Simulation summary

At the r2SCAN+rVV10 level, Rb$_3$TlTe$_2$ (space group Ibam) shows a cell volume per atom of 43.0 Å³/atom.
According to r2SCAN+rVV10, Tl$_3$La$_3$ZrS$_8$ (space group R$\bar{3}$m) has a cell volume per atom of 29.3 Å³/atom.
According to r2SCAN meta-GGA, YIr2GaB (space group Cmcm) has a cell volume per atom of 16.3 Å³/atom.
At the r2SCAN meta-GGA level, Hg$_3$SnS$_2$F$_6$ (space group P$\bar{3}$m1) shows a cell volume per atom of 18.6 Å³/atom.
At the r2SCAN+rVV10 level, C$_{10}$H$_{18}$CuN$_4$O$_{14}$P$_4$ (space group P$\bar{1}$) shows a cell volume per atom of 9.4 Å³/atom.
At the r2SCAN meta-GGA level, TiPd (space group P4/mmm) shows a cell volume per atom of 15.4 Å³/atom. Experiment gives TiPd (Pm-3m) a volume of 16.08 Å³/atom (diffraction).
According to r2SCAN meta-GGA, Pt$_9$Ga$_3$B$_4$ (space group P$\bar{6}$2c) has a cell volume per atom of 13.5 Å³/atom. Experimentally, it has a volume of 13.21 Å³/atom (diffraction).
According to r2SCAN+U, YMnW$_2$O$_8$ (space group P$\bar{1}$) has a cell volume per atom of 12.2 Å³/atom.
According to r2SCAN meta-GGA, YMg$_2$ZnSn$_2$ (space group Pmc2$_1$) has a cell volume per atom of 23.4 Å³/atom.
According to r2SCAN+U, MgCoMn3O8 (space group C2/m) has a cell volume per atom of 10.7 Å³/atom.
At the r2SCAN meta-GGA level, BaCu$_2$In$_5$ (space group Immm) shows a cell volume per atom of 23.7 Å³/atom.
According to r2SCAN meta-GGA, ZrNiAuIn (space group F$\bar{4}$3m) has a cell volume per atom of 17.5 Å³/atom.
According to r2SCAN+U, trigonal TlNiAtO6 (space group P312, No. 149) has a cell volume per atom of 12.8 Å³/atom.
According to r2SCAN meta-GGA, Sr$_2$Au$_2$Pb (space group Cmmm) has a cell volume per atom of 28.6 Å³/atom.
According to r2SCAN+rVV10, BaAuAmSe3 (space group Cmcm) has a cell volume per atom of 27.0 Å³/atom.
At the r2SCAN meta-GGA level, Ba$_2$Cu$_3$Al$_5$ (space group Ibam) shows a cell volume per atom of 21.6 Å³/atom.
According to r2SCAN meta-GGA, CuGeAs2 (space group I-42d) has a cell volume per atom of 21.2 Å³/atom.
According to r2SCAN meta-GGA, ScZrRuCu (space group P4mm) has a cell volume per atom of 17.1 Å³/atom.
At the r2SCAN+rVV10 level, tetragonal Rb2ThI2Cl4 (space group I4/mmm, No. 139) shows a cell volume per atom of 36.9 Å³/atom.
At the r2SCAN meta-GGA level, LaNiAl3 (space group Pnma) shows a cell volume per atom of 18.7 Å³/atom.
According to r2SCAN meta-GGA, Ti$_2$Mn$_2$Fe$_2$GeSi (space group P$\bar{4}$m2) has a cell volume per atom of 13.3 Å³/atom.
At the r2SCAN meta-GGA level, SrMg4Ir (space group Pmma) shows a cell volume per atom of 24.4 Å³/atom.
At the r2SCAN meta-GGA level, K2GeF8 (space group C2/m) shows a cell volume per atom of 15.5 Å³/atom.
At the r2SCAN+rVV10 level, Hg$_3$Te$_2$Br$_2$ (space group I2$_1$3) shows a cell volume per atom of 31.3 Å³/atom. As measured, Hg3Te2Br2 (I213) has a volume of 31.01 Å³/atom (diffraction).
According to r2SCAN meta-GGA, CaY$_5$N$_6$ (space group C2/m) has a cell volume per atom of 14.8 Å³/atom.
According to r2SCAN meta-GGA, La2TiIr4Ga3 (space group P-4m2) has a cell volume per atom of 19.1 Å³/atom.
At the r2SCAN meta-GGA level, Sm3Si2O8Cl (space group Pnma) shows a cell volume per atom of 14.2 Å³/atom. In experiments on Sm3Si2O8Cl (Pnma), the volume is 14.14 Å³/atom (diffraction).
At the r2SCAN+U level, RaMn(PO4)2 (space group C2/m) shows a cell volume per atom of 13.5 Å³/atom.
According to r2SCAN meta-GGA, MgCu$_6$Ge$_2$ (space group P4/mmm) has a cell volume per atom of 14.1 Å³/atom.
At the r2SCAN+rVV10 level, CoC$_{34}$O$_4$ (space group R$\bar{3}$m) shows a cell volume per atom of 11.5 Å³/atom. In the lab, CoC34O4 (R-3m) shows a volume of 11.81 Å³/atom (90 K, diffraction).
At the r2SCAN meta-GGA level, Hf$_4$ZrGa (space group C2/m) shows a cell volume per atom of 20.9 Å³/atom.
At the r2SCAN meta-GGA level, Sr2Mg16Ag (space group R3m) shows a cell volume per atom of 25.2 Å³/atom.